ZrH₂P₂O₆ (P3̄m1, no. 164) by r²SCAN+D4 → shear modulus G 26 GPa, Young's modulus 65 GPa
Ti₂CrO₅ (C2/c, no. 15) by HSE06 → volume 10 Å³ per atom; vs lab value: volume = 10.37 Å³/atom (diffraction)
Ga₂BeLa₂O₇ (P4̄2₁m, no. 113) by the study of doping limits (r²SCAN, against HSE06's band edges) → n-type doping limit below the CBM 1.43 eV, p-type doping limit relative to the valence band maximum 2.42 eV
Ti7Rh (Im-3m) by r²SCAN → E_f -0.2 eV per atom
Fe₈Co₃ZnO₁₆ (P1, no. 1) by r²SCAN → theoretical bandgap energy 0.4 eV
LaMoO4 (C2/c) by HSE06 → theoretical bandgap energy 1.4 eV
GeAs₂Se₄ (R3̄m, no. 166) by HSE06 → theoretical smallest direct gap 0.89 eV
TaAg₃S₄ (P4̄3m, no. 215) by an optimally tuned hybrid (PBE-based, with a spin-orbit correction) → theoretical band gap indirectness (E_dir − Eg) from the optimally tuned hybrid 0.62 eV